Calculations on KCu3O4 (P4/mmm) with r²SCANh yield a calculated smallest valence-to-conduction band separation at the same k-point of 2.27 eV and a density ρ of 4.24 g cm⁻³.
With r²SCAN+U+rVV10, we obtain for MnCuBr₄ (P1̄) a largest atomic magnetic moment of 4.50 μB, a μ0M of 0.32 T and an energy advantage of parallel spin alignment over the best alternative arrangement of 17.2 meV per magnetic atom.
Calculations on olivine-type MnNaPO₄ with HSE06 yield a volume per atom of 12 A^3/atom. In the lab, it shows a volume of 11.46 Å³/atom (diffraction).
Calculations on Ga₃Au₁₂Ba₂Na₂ (C2/m) with r²SCAN yield a net magnetization of 0.0 μ_B/atom.
With r²SCANh, we obtain for Cu₈B₂₄S₁₃ (P1) an energy above the lowest-energy combination of other phases of 36 meV per atom.
With GW (G₀W₀@r²SCAN), we obtain for LuOCl (R3̄m) (start: r²SCAN) a calculated bandgap of 7.0 eV.
Calculations on SO₃ (Cc) with r²SCAN yield a calculated smallest valence-to-conduction band separation at the same k-point of 6.02 eV.
With r²SCAN+U, we obtain for Li3Cr2O5 (P1) a largest atomic magnetic moment of 2.36 μB, a μ0M of 0.00 T and an energy advantage of parallel spin alignment over the best alternative arrangement of -9 meV per magnetic atom.
Calculations on Pd₃Ag₂O₈ (C2/m) with r²SCAN yield a ΔHf of -0.3 eV per atom.
Calculations on Cs2LiCrCl6 (P-3m1) with r²SCAN+rVV10 yield a largest atomic magnetic moment of 2.70 μB, a μ0M of 0.00 T and an energy advantage of parallel spin alignment over the best alternative arrangement of -1 meV per magnetic atom.
Calculations on K2PdO2 (Immm) with DD-r²SCANH with spin-orbit coupling yield a DD-r²SCANH direct–fundamental gap difference Eg,dir − Eg of 0.20 eV.
With r²SCAN+U, we obtain for ZrRb₂F₆ (P3̄m1) a calculated bandgap of 7.6 eV.
With r²SCAN+U, we obtain for TaMnF₆ (P1̄) a volume per atom of 15 A^3/atom.
With PBEsol, we obtain for K3Nb5O10 (C2) a density ρ of 4.95 g cm⁻³ and a density of states at the Fermi energy of 0.32 per eV per atom.
Calculations on ReUB₄ (Cmmm) with r²SCAN yield a modulus of elasticity in shear of 219 GPa and a tensile modulus of 511 GPa.
Calculations on ordered LaAs₀.₂₅P₀.₇₅ (R3̄m) with HSE06 yield a calculated smallest valence-to-conduction band separation at the same k-point of 0.50 eV.
With HSEsol, we obtain for MgPo (P4₂/mnm) a calculated bandgap of 1.9 eV.
With r²SCAN, we obtain for ScCuBaS₃ (Cmcm) a bulk modulus K of 65 GPa.
With r²SCAN+U, we obtain for Cr₂GaK₄F₁₂ (I4₁md) a volume per atom of 14 A^3/atom.
Calculations on CrInRbF₄ (Cm) with r²SCANh yield a calculated smallest valence-to-conduction band separation at the same k-point of 2.98 eV and a density ρ of 3.89 g cm⁻³.
Calculations on Sc₃B₅C (P6̄2m) with r²SCAN, from the elastic constants yield a compressional wave speed in the polycrystal of 11.36 km s⁻¹, a polycrystalline shear wave velocity vs of 7.49 km s⁻¹ and a Debye temperature θD calculated from elastic constants of 1143 K.
With r²SCAN+rVV10, we obtain for GdBa₂KTe₄ (I4/mmm) a density ρ of 5.17 g cm⁻³, an energy above the lowest-energy combination of other phases of 90 meV per atom and a cohesive energy (E_coh) of 4.25 eV per atom.
With r²SCAN, we obtain for Cm₃NiPd₂ (Cmcm) a density ρ of 12.58 g cm⁻³, an energy above the lowest-energy combination of other phases of 7 meV per atom, a cohesive energy (E_coh) of 4.67 eV per atom and a density of states at the Fermi energy of 0.60 per eV per atom.
With r²SCAN+U, we obtain for MnBr₂ (C2/m) a ΔHf of -1.3 eV per atom. Experimentally, MnBr2 (P-3m1) has a formation enthalpy of -92 kcal/mol (298 K, from Mn(s) and liquid Br2, evaluated from literature data).
With r²SCAN, we obtain for CuPdLa₂Ge₆ (P4mm) a ΔHf of -0.6 eV per atom.
With r²SCAN, we obtain for IrMg₃ (P6₃/mmc) a density ρ of 6.41 g cm⁻³, an energy above the lowest-energy combination of other phases of 77 meV per atom, a cohesive energy (E_coh) of 3.34 eV per atom and a density of states at the Fermi energy of 0.33 per eV per atom.
With r²SCAN+rVV10, we obtain for NbKI₆ (R3̄) a volume per atom of 42 A^3/atom.
Calculations on Ru2VSb (Fm-3m) with r²SCAN yield a ΔHf of -0.2 eV per atom.
With HSE06, we obtain for AgFrAt₂ (P4/nmm) a calculated bandgap of 1.5 eV.
With r²SCAN, we obtain for Cu₂RbBr₃ (Cmcm) a bulk modulus K of 16 GPa.
Calculations on HgCaCs₂Br₆ (Fm3̄m) with r²SCAN+rVV10 yield a volume per atom of 35 A^3/atom.
Calculations on SrRuSbO6 (P-31m) with r²SCAN yield a net magnetization of 0.0 μ_B/atom.